Li2HCl (R-3m) (+1% uniaxial strain along [1-100]) was studied in DFT-PBEsol, where its volume equals 12.8 Å³ per atom.
TaWCo6 (P-6m2) was studied in PET-OMat-S (machine-learned potential), where its lowest optical phonon at the zone centre (negative if imaginary) equals 98.86 cm⁻¹.
As measured, SrLaAlO4 (alloy, I4/mmm) has a refractive index of 1.9754 (in the basal plane, ellipsometry at 488 nm). As measured, SrLaAlO4 (tetragonal, I4/mmm) has an electronic permittivity of 4.2 (along a, infrared reflectance). strontium lanthanum aluminate (SrLaAlO4) (I4mm) was studied in DFT-PBEsol, where its lowest optical phonon at the zone centre (negative if imaginary) equals 119.8 cm⁻¹, its mean electronic relative permittivity equals 4.356, its long-wavelength refractive index (mean over directions) equals 2.087 and its birefringence (extraordinary less ordinary index) equals 0.023.
In experiments on ZrO2 (P21/c), the volume is 11.88 Å³/atom (diffraction). anatase-type zirconia was studied in DFT-PBE, where its volume equals 14.5 Å³ per atom.
Within DFT (r2SCAN), GaInNAs (P3m1) (biaxial ε∥ = +0.5%, (11-20) plane) is found to have a volume of 19.1 Å³ per atom.
SnSiGe2 (P3m1) (-2% biaxial strain in the (0001) plane) was studied in DFT (LDA), where its density of states within about 0.2 eV of the Fermi level equals 0.088 states/eV per atom, its energy relative to the unstrained cell equals 9.756 meV/atom and its mean in-plane stress, positive in tension equals -3.380 GPa.
Within DFT (LDA), ordered Ca0.5Sr0.5TiO3 (Amm2) ((001)-plane biaxial strain: -3%, cell clamped out of plane) is found to have a hole mass (harmonic mean over directions) of 1.101 m_e, an energy relative to the unstrained cell of 33.00 meV/atom and a mean in-plane stress, positive in tension of -16.70 GPa.
Within DFT-PBE, Zr2LaKO6 (I-42m) (under 3 GPa pressure) is found to have a volume of 13.9 Å³ per atom.
Within SevenNet-l3i5 (machine-learned potential), Pb2TaBa3O9 (P4/mmm) is found to have a lowest optical phonon at the zone centre (negative if imaginary) of -224.4 cm⁻¹.
Within PET-OMat-S (machine-learned potential), PtPd2NiGe4 (Pm) (-2.25% biaxial strain in the (001) plane) is found to have a volume of 15.7 Å³ per atom.
TaNbP2 (Imm2) (+3% biaxial strain in the (001) plane, other dimensions held) was studied in DFT-PBE, where its calculated band gap equals 0.00 eV.
Within PET-MAD-S 1.6 (machine-learned potential), beta-silicon nitride (biaxial ε∥ = -0.75%, (0001) plane) is found to have an energy relative to the unstrained cell of 1.986 meV/atom and a mean in-plane stress, positive in tension of -4.117 GPa.
As measured, Hg2Na (P6/mmm) has a volume of 23.58 Å³/atom (diffraction). Within DFT-PBEsol, Hg2Na (P6/mmm) is found to have a volume of 23.3 Å³ per atom.
Within DFT-PBE, β-MnNi (under 1.5 GPa pressure) is found to have a density of states within about 0.2 eV of the Fermi level of 0.762 states/eV per atom, a mean Fermi velocity of 3.552 10⁵ m/s, a spin polarisation near the Fermi level of -59.86 % and a largest spin moment on one atom of 3.513 μB.
As measured, La (hexagonal, P63/mmc) has a bulk modulus of 28 GPa. Within DFT-PBEsol, hcp La (P63/mmc) is found to have a bulk modulus of 27 GPa.
PbPd5Si (R3m) was studied in DFT-PBE, where its density of states within about 0.2 eV of the Fermi level equals 0.510 states/eV per atom.